How well do first-principles methods describe K2P2O5F2 (C2/c)?

Volume: calculated: r²SCAN 15.62 Å³/atom; r²SCAN+rVV10 14.93 Å³/atom | measured: 15.64 Å³/atom (diffraction)